{"formula": "Sr2NCl (strontium nitride chloride)", "sg": "R-3m, rhombohedral", "xc": "optB88-vdW", "volume [Å³/atom]": 23.0, "experiment": "volume 22.81 Å³/atom (diffraction)"}
{"formula": "Cs2Tl2Br3Cl3", "sg": "Fmm2", "xc": "revTPSS", "volume [Å³/atom]": 38.1}
{"formula": "Fe2IrNi", "sg": "P4/mmm, tetragonal", "xc": "PET-OMat-S (machine-learned potential)", "volume [Å³/atom]": 12.6}
{"formula": "Li2TaNbO6", "sg": "R3", "case": "+3% uniaxial strain along [1-100]", "xc": "PET-OMAD-S+D3(BJ) (machine-learned potential)", "volume [Å³/atom]": 10.4}
{"formula": "MnSe (manganese selenide)", "sg": "I-4m2, tetragonal", "case": "-2.4% equibiaxial strain in (110)", "xc": "SevenNet-0 (machine-learned potential)", "remark": "doubtful", "volume [Å³/atom]": 26.0, "experiment": "unstrained MnSe (P63mc): volume 24.70 Å³/atom (diffraction)"}
{"formula": "K3Ca2SbO6", "sg": "Fddd, orthorhombic", "xc": "MACE-MPA-0+D3(BJ) (machine-learned potential)", "volume [Å³/atom]": 15.0}
{"formula": "ordered SnS0.5Te0.5", "sg": "P4/mmm, tetragonal", "case": "pressure: 0.5 GPa", "xc": "PBEsol", "volume [Å³/atom]": 28.5}
{"formula": "ordered Al0.75In0.25As", "sg": "P-43m, cubic", "case": "uniaxial [110] strain of -0.5%", "xc": "PBE+D3", "volume [Å³/atom]": 24.3}
{"formula": "beta-SbO2", "sg": "C2/c", "xc": "PBEsol", "volume [Å³/atom]": 12.8, "experiment": "volume 12.66 Å³/atom (diffraction)"}
{"formula": "Fe2CoNi2", "sg": "R-3m, rhombohedral", "case": "+0.75% equibiaxial strain in (0001)", "xc": "MACE-MPA-0 (machine-learned potential)", "volume [Å³/atom]": 11.6}
{"formula": "CuGaF2Cl2", "sg": "P4mm, tetragonal", "xc": "LDA", "volume [Å³/atom]": 14.5}
{"formula": "BaSi2 (barium disilicide)", "sg": "P6/mmm, hexagonal", "xc": "PBE", "volume [Å³/atom]": 25.6, "experiment": "volume 26.87 Å³/atom (diffraction)"}
{"formula": "ordered Zr0.5Ti0.5O2", "sg": "P-4m2, tetragonal", "case": "pressure: 12 GPa", "xc": "rigid-ion Morse (force field)", "volume [Å³/atom]": 10.3}
{"formula": "In2GaAlP2As2", "sg": "Pm", "case": "+2.4% biaxial strain in the (010) plane", "xc": "SevenNet-0 (machine-learned potential)", "volume [Å³/atom]": 25.5}
{"formula": "2H-copper aluminum oxide", "sg": "P6_3/mmc, hexagonal", "xc": "PBE", "volume [Å³/atom]": 10.3, "experiment": "volume 9.99 Å³/atom (diffraction)"}
{"formula": "Ba2ZrTiO6", "sg": "Fm-3m, cubic", "xc": "BLYP", "volume [Å³/atom]": 14.4}
{"formula": "MnCoB2", "sg": "P21/m", "xc": "MACE-MPA-0 (machine-learned potential)", "remark": "not the ground state", "volume [Å³/atom]": 7.7}
{"formula": "HfCo3B2", "sg": "P6/mmm, hexagonal", "xc": "r2SCAN", "volume [Å³/atom]": 10.1, "experiment": "volume 10.27 Å³/atom (diffraction)"}
{"formula": "PbSi7C8", "sg": "P3m1, trigonal", "xc": "LDA", "volume [Å³/atom]": 11.0}
{"formula": "Cs2HfCl3Br3", "sg": "R3m", "case": "at 3 GPa", "xc": "PBEsol", "volume [Å³/atom]": 28.3}
{"formula": "hcp palladium", "sg": "P6_3/mmc, hexagonal", "case": "-1% equibiaxial strain in (10-10)", "xc": "rev-vdW-DF2", "volume [Å³/atom]": 15.1, "experiment": "unstrained Pd (Fm-3m): volume 14.75 Å³/atom (diffraction)"}
{"formula": "NaAuC2N2", "sg": "R-3, rhombohedral", "xc": "r2SCAN", "volume [Å³/atom]": 17.3}
{"formula": "ScVMnOs", "sg": "F-43m", "xc": "SevenNet-0 (machine-learned potential)", "volume [Å³/atom]": 14.8}
{"formula": "In4P2AsSb", "sg": "P-4m2", "case": "at 8 GPa", "xc": "MACE-MPA-0 (machine-learned potential)", "volume [Å³/atom]": 26.4}